First-principles data

Compound & Symmetry & experiment & Method & Remark & Result \\
\hline
La3MoS6 & P21/m & - & r2SCAN+rVV10 & - & magnetization M 0.00 μB/atom \\
Fe4Os & Fmmm & - & OFR2 & the magnetic order is undecided & magnetization M 0.00 μB/atom \\
beta-BiFeO3 & Pnma & BiFeO3 (R3c): volume 12.46 Å³/atom (298 K, diffraction) & r2SCAN+U & - & volume per atom 12.0 Å3/atom \\
Mn4Rh3Pt (101) surface & P4/mmm & - & r2SCAN meta-GGA & - & WF 4.27 eV \\